- tetragonal ZnCuAgSiSe4 (I-4, No. 82), +1% isotropic strain within the (100) plane: HSE12 (remark: without LO-TO splitting) top zone-centre optical mode 422 1/cm
- orthorhombic Hg2Cd2MgTe5 (Imm2, No. 44): DFT-PBEsol (remark: doubtful) Tr(κL)/3 at 300 K 1.335 W m-1 K-1
- CrB-type GaSc: DFT-r2SCAN theoretical density 4.782 g/cm^3, mean bond length between the Ga site and its 9 nearest neighbours 2.820 Å
- CsAg2I3 (Immm): SevenNet-0+D3(BJ) (machine-learned potential) bulk modulus K 21 GPa
- triclinic ScAsSSe3 (P1, No. 1): DFT-PBEsol volume per atom 24.9 Å3/atom
- BaAg2SnS2Se2 (C2), -2% biaxial strain in the (001) plane: DFT-PBEsol volume per atom 25.2 Å3/atom
- tetragonal Al2AsSb (P-4m2, No. 115): PET-MAD-S 1.6 (machine-learned potential) VRH shear modulus G 33.23 GPa, polycrystalline Young's modulus (Hill) 83.66 GPa, elastic stiffness coefficient c11 107.3 GPa, elastic stiffness coefficient c12 22.72 GPa, elastic stiffness coefficient c13 42.82 GPa, elastic stiffness coefficient c33 88.90 GPa
- cubic AgLi7O4 (P-43m, No. 215): RPA@r2SCAN heat of formation -1.68 eV per atom
- rhombohedral Sn6AuNi5 (R-3, No. 148): DFT-r2SCAN a 6.965 Å, lattice parameter c 15.33 Å, theoretical density 9.304 g/cm^3, mean nearest-neighbour (NN) spacing 2.553 Å, minimum first-shell distance around Au 2.574 Å, longest Au–X distance (X = first-shell neighbor) 2.784 Å
- rhombohedral Hg2Cd3S4Se (R3m, No. 160): DFT-r2SCAN (remark: without LO-TO splitting) top zone-centre optical mode 288 1/cm
- cubic IrLiRb2F6 (Fm-3m, No. 225): DFT-PBEsol softest optical mode frequency at q = 0 (negative if unstable) 92.89 1/cm
- orthorhombic InAgSTe (I2_12_12_1, No. 24): r2SCAN-L (remark: doubtful: it includes the strain energy of another functional's geometry) heat of formation -0.43 eV per atom
- orthorhombic Mo4V3Ta (Pmmm, No. 47): PET-OMat-S (machine-learned potential) (remark: without LO-TO splitting) top zone-centre optical mode 284 1/cm
- tetragonal Al3Cu2Mg (P4/mmm, No. 123): DFT-PBEsol in-plane ρ0 × λ (⊥ c) 8.612 10⁻¹⁶ Ω m², ρλ figure of merit for c-axis transport 10.98 10⁻¹⁶ Ω m², Poisson's ratio νH in the Hill approximation 0.259, polycrystalline longitudinal elastic wave velocity vl 6.122 km s⁻¹, transverse sound velocity vt of the polycrystalline aggregate 3.494 km s⁻¹, ΘD (elastic) 470.6 K
- cubic PdRb2H6 (Fm-3m, No. 225), -1.6% uniaxial strain parallel to [110]: DFT-PBEsol low-frequency dielectric constant 5.8
- Ca2Al3Ge (P-6m2): SevenNet-0 (machine-learned potential) (remark: doubtful: it relaxed to a cell whose proportions differ from the given one's by over 8%) bulk modulus K 38 GPa
- trigonal Ga2NiRh3 (P-3m1, No. 164): vdW-DF2 N(E) within ~0.2 eV of EF 0.814 states/eV per atom, electron spin polarization in an energy window around EF -46.19 %, largest single-site spin moment (m_max) 0.676 Bohr magnetons
- monoclinic GeClBr (C2/m, No. 12), at 4 GPa: HSE06+BSE BSE refractive index at 589 nm 2.715
- AgLaO2 (P63/mmc): DFT-HSE06 calculated direct gap Eg,dir 3.240 eV
- Ti4Bi2Sb5As (Amm2): DFT (LDA) heat of formation -0.39 eV per atom
- monoclinic HfLi2Br2I4 (C2/m, No. 12): DFT-PBEsol low-frequency dielectric constant 10.9
- rhombohedral Ni5FeTe6 (R-3, No. 148): SevenNet-0 (machine-learned potential) bulk modulus K 107 GPa
- zircon-type scandium vanadate (I4_1/amd, No. 141), at 4 GPa: DFT-HSE06 volume per atom 11.4 Å3/atom [measured: ScVO4 (I41/amd) at ambient pressure: volume = 11.79 Å³/atom (296 K, diffraction)]
- tetragonal Be2GeSiP4 (I-4, No. 82): DFT-HSE06 calculated E_gap 1.55 eV